Computed values

Compound	Symmetry	Functional	Volume [Å^3/atom]	experiment
Mn₂CH₂	P-3m1	r2SCAN	7	-
Li1 Lu1 Sn1	F-43m	r2SCAN	22	-
Be16 Mg6 Ni7	Fm-3m	r2SCAN	11	-
Co4 Fe1 Mn1 Ti2	P4/mmm	r2SCAN	12	-
Li1 Pt2 Tc1	P-6m2	r2SCAN	14	-
CsKPtTe2	Cmcm	optB86b-vdW	36	-
As2 C2 Mn3 Th2	I4/mmm	r2SCAN	17	-
Br1 I3 Si1 Sr4	C2/m	r2SCAN+rVV10	39	-
Nb1 Ta1 Ti1	I4mm	r2SCAN	18	-
SnO2	P42/nmc	optB86b-vdW	12	SnO2 (P42/mnm): volume 11.91 Å³/atom (diffraction)
Ti2Nb2C3S	P63/mmc	r2SCAN	12	-
Rh1 Tc2 V1	Pmm2	r2SCAN	14	-
Mn1 Na1 O4 V1	Fdd2	r2SCAN+U	13	Mn1 Na1 O4 V1 (Pnma): volume 12.49 Å³/atom (293 K, diffraction)
cubic Laves phase HoIr₂	-	PBE	18	volume 17.51 Å³/atom (diffraction)
Li2 Na1 P2 Y1	P-3m1	PBEsol	17	-
As2 Os1 Th3	P4/nmm	r2SCAN	27	-
thallium vanadium sulfide (Tl₃VS₄)	I-43m	r2SCAN+rVV10	26	volume 26.41 Å³/atom (diffraction)
Ca2 In2 S5	P-3m1	r2SCAN+rVV10	25	-
Ag1 Ge1 Sr1	P-6m2	r2SCAN	25	-
HfIBr2	Amm2	HSEsol	36	-
MgPd(CN)2	R-3m	r2SCAN	12	-
Na4 P2 Se6	Cmce	r2SCAN	26	-
Au1 Hg3 Y4	P4/mmm	r2SCAN	25	-
V4CrC4	I4/m	r2SCAN	10	-